Calculated properties

Within rigid-ion Morse (force field), Cu2O (Pn-3m) is found to have an atomic volume of 13 A^3/atom. When Cu2O (Pn-3m) is measured, the volume is 12.96 Å³/atom (diffraction).
WNb3O8 (Pmmm, orthorhombic) was studied in DFT-PBE, where its atomic volume equals 12 A^3/atom.